First-principles data

With r²SCAN-L, we obtain for SrPtAs [P-6m2] a calculated band gap of 0.00 eV. When SrPtAs (P63/mmc) is measured, the band gap is 0 eV (a metal, no gap). Calculations on Na2Li2HfO4 [C2/m] with DFT (r2SCAN) yield a calculated smallest direct gap of 3.904 eV. With vdW-DF2, we obtain for a (001)-oriented Ag6Al surface [C2/m] (12.6 Å slab) (remark: doubtful: it includes the strain energy of another functional's geometry) a surface energy of 0.75 J/m2. Calculations on the (100) surface of BeZn3Se4 [I-42m] (8.3 Å film) with HSEsol yield a calculated band gap of 1.75 eV. With PET-OMat-S (machine-learned potential), we obtain for ordered MgPd5Al1.5Ga0.5 [Amm2] a bulk modulus of 130 GPa. Calculations on Nb3Ru3GeSi2 [P-62m] with LAK (remark: doubtful: it includes the strain energy of another functional's geometry) yield a formation energy of -0.59 eV/atom. With r²SCAN+rVV10+SOC, we obtain for ordered Sn0.5Ge0.25Si0.25 [I-42d] a calculated smallest direct gap of 0.296 eV. With BEEF-vdW, we obtain for Bi on the Si site (BiSi) (site 1 of 2) in ordered Mg0.5Zn1.5RhSi [P3m1] (substitution level 1/8) a density of states within about 0.4 eV of the Fermi level of 0.228 states/eV per atom. Calculations on In3Se2 [R-3m] with r²SCAN+D4 yield a formation energy of -0.49 eV/atom. With HISS, we obtain for Nb2Co3Cu [R-3m] (remark: doubtful: a missing or small moment may come from starting with too little spin, or none) a density of states within about 0.4 eV of the Fermi level of 0.604 states/eV per atom. With DFT (PBEsol), we obtain for RbKLiAs [P2_1/m] a mean distance from Li to its 2 nearest neighbours of 2.480 Å. Calculations on the neutral Ta vacancy (VTa) in anatase-type TaNO (30 atoms per supercell) with DFT (r2SCAN) (remark: doubtful) yield a largest spin moment on one atom of 1.486 μB. Calculations on Ta4NiPt [I422] with vdW-DF-cx yield a density of states within about 0.4 eV of the Fermi level of 0.815 states/eV per atom and an energy of mixing from Ta2Ni and Ta2Pt in the I4/mcm structure of -4.749 meV/atom. With DFT (r2SCAN), we obtain for Zr4RuPt3Ge4 [Pm] a density of states within about 0.4 eV of the Fermi level of 0.509 states/eV per atom and an energy of mixing from ZrRuGe and ZrPtGe in the Pnma structure of 7.456 meV/atom. With DFT (r2SCAN), we obtain for the (110) surface of MgFeIr2 [Fm-3m] (4.3 Å film) a density of states within about 0.2 eV of the Fermi level of 0.995 states/eV per atom, a spin polarisation near the Fermi level of -1.55 % and a largest spin moment on one atom of 3.197 μB. Calculations on a (0001)-cut slab of NiCu2Al2 (thickness ≈ 10 Å, indices referred to the ordered cell, Mg substituted for the outermost Al) with WC yield a magnetic moment of 0.00 μB/atom. Calculations on neutral B at an interstitial site (B_i) in Mo2RhPt [P4/mmm] (32 atoms per supercell) with DFT (PBEsol) yield a density of states within about 0.4 eV of the Fermi level of 0.738 states/eV per atom. With hybrid DFT (HSE06), we obtain for a (100)-oriented Ta2NbMo8 surface [C2/m] (7.8 Å slab) (remark: doubtful: it includes the strain energy of another functional's geometry) a surface energy of 3.61 J/m2. With DFT (PBEsol), we obtain for the (11-20) surface of SrVZnF6 [P312] (5.4 Å film) a magnetic moment of 0.33 μB/atom. With r²SCAN+rVV10, we obtain for a (101)-oriented V4CrIr5 surface [P4/mmm] (10.7 Å slab) (remark: doubtful: it includes the strain energy of another functional's geometry) a surface energy of 3.31 J/m2. With MACE-MPA-0 (machine-learned potential), we obtain for Co3NiAg2Al15 [Cm] a bulk modulus of 99 GPa. Calculations on a (010)-oriented RbTlAu2I4 surface [I222] (12.8 Å slab) with SCAN+rVV10 yield a calculated smallest direct gap of 2.865 eV. With PBEsol+DMFT, we obtain for Ti substituting for Hg in beta-HgS [F-43m] (1 in 27) a largest lasting moment of a d shell in the paramagnet of 1.503 μB and a largest instantaneous moment of a d shell of 1.934 μB. Calculations on Ru5Ir4 [I4/mmm] with DFT (PBEsol) yield a lowest optical phonon at the zone centre (negative if imaginary) of 132.2 cm⁻¹.